First-principles data

When the (010) surface of CaWO4 [P2/c] (5.8 Å film) is calculated with revTPSS, the ionization energy is 7.45 eV.
When the (100) surface of CdHgS2 [P-4m2] (6.2 Å film) is calculated with LDA, the theoretical E_gap is 1.16 eV.
We ran r2SCAN+rVV10 on the (001) surface of V [Im-3m] (10.4 Å film) and found that its theoretical E_gap is 0.00 eV. Experimentally, bulk V (Im-3m) has a band gap of 0 eV (a metal, no gap).
When the neutral antimony vacancy in Pd5Au2Sb [C2/m, No. 12] (32-atom supercell) is calculated with HSE06 (remark: doubtful: the average over energy may be far from the value at the Fermi level itself, and can even change the other way), the density of states within about 0.4 eV of the Fermi energy is 0.348 states/eV per atom.
When Pt2BiSbSe2 [Pm, No. 6] is calculated with PET-MAD-S 1.6 (machine-learned potential), the formation energy referenced to the Pmn21 phases of PtSbSe and PtBiSe is 1.344 meV per atom.
When Al substituting for Ge in a sheet of GeO (25% Al) is calculated with HISS (remark: doubtful), the theoretical largest spacing between adjacent energy levels near the Fermi level is 1.750 eV.
We ran PBEsol on nitrogen substituting for carbon in Sc3C2 [P-3m1, No. 164] (1/14 substitution) and found that its density of states within about 0.4 eV of the Fermi energy is 0.476 states/eV per atom.
When a sheet of TiSn3S8 [P2/m] (1 layer) is calculated with N12-SX, the E_vac − E_CBM is 5.60 eV.